[r2SCAN] ZnMn2N3 [R3m]: theoretical energy band gap = 0.00 eV
[an optimally tuned hybrid with spin-orbit coupling] InGeSe3 [P-31m]: theoretical energy band gap = 1.55 eV
[TASK] 3R-AgScO2: theoretical energy band gap = 3.11 eV [lab value: optical gap 3.8 eV (powder, diffuse reflectance)]
[DD-r2SCANH with spin-orbit coupling] RbBaZnIO6 [F-43m]: theoretical energy band gap = 2.55 eV
[HSE06] Rb2Zn2ThSeS4 [Cmcm]: theoretical energy band gap = 2.06 eV
[HSE06] Ag11V12IF72 [Pm]: theoretical energy band gap = 1.32 eV
[HSE06] Zn2PdO4 [P4122]: theoretical energy band gap = 3.05 eV
[PBEsol] YbPtAuIn [F-43m]: theoretical energy band gap = 0.00 eV
[HSE06] Bi3Sb3F22 [P1]: theoretical energy band gap = 5.42 eV
[r2SCAN] PbHfO3 [R3c]: theoretical energy band gap = 3.47 eV [lab value: PbHfO3 (perovskite, Pbam): band gap 3.4 eV (optical measurement)]
[r2SCAN] KNiIn4 [Cmcm]: theoretical energy band gap = 0.00 eV
[DD-RSH-CAM with spin-orbit coupling] BaLuHO2 [P3221]: theoretical energy band gap = 6.36 eV
[G0W0 with spin-orbit coupling] 2H-WSeS [P63mc]: theoretical energy band gap = 1.39 eV [lab value: WSeS (P3m1): optical gap 1.84 eV (film, 1 layer, photoluminescence band centre)]
[PBEsol] Al8NbMo3N16H8 [P63/mmc]: theoretical energy band gap = 0.00 eV
[r2SCAN] Mg9Sb2PN3 [P4/mmm]: theoretical energy band gap = 1.48 eV
[HSEsol] Cu16CdZn7Si7PoTe32 [P-42m]: theoretical energy band gap = 1.07 eV
[HSE06+D3] Ge3Se5F2 [I-4]: theoretical energy band gap = 2.37 eV
[r2SCAN+rVV10] Pr2TeSe2 [I-42d] (remark: 4f levels left out): theoretical energy band gap = 1.27 eV
[HSE06] KCuTe [P63/mmc]: theoretical energy band gap = 1.66 eV
[r2SCAN+U] CoMnO2 [Pna21]: theoretical energy band gap = 0.68 eV
[r2SCAN] Na2Pd3Pt3GeSi3 [Cm]: theoretical energy band gap = 0.00 eV
[r2SCAN] BaHfF6 [R-3]: theoretical energy band gap = 8.24 eV
[HSE06] K3Au3Br8 [C2/c]: theoretical energy band gap = 0.83 eV
[G0W0 with spin-orbit coupling] Rb3VOSe3 [Pnma]: theoretical energy band gap = 3.30 eV
[HSE06] Li2LaAlO4 [P3121]: theoretical energy band gap = 5.45 eV
[HSE06] Ca10(O2)(PO4)6 [P-3]: theoretical energy band gap = 5.09 eV
[r2SCAN+D4] Cu2TiTe4 [P-3m1]: theoretical energy band gap = 0.00 eV
[r2SCAN] Ti3Ga2Sn [Immm]: theoretical energy band gap = 0.00 eV
[HSE06] W6TeBr3Cl7 [R32]: theoretical energy band gap = 3.20 eV
[DD-RSH-CAM] TiNF [Pmmn]: theoretical energy band gap = 2.39 eV
[r2SCANh] Zn7PtTa16O48 [C2/m]: theoretical energy band gap = 2.43 eV
[HSE06] In4GeS3 [I4/mmm]: theoretical energy band gap = 0.00 eV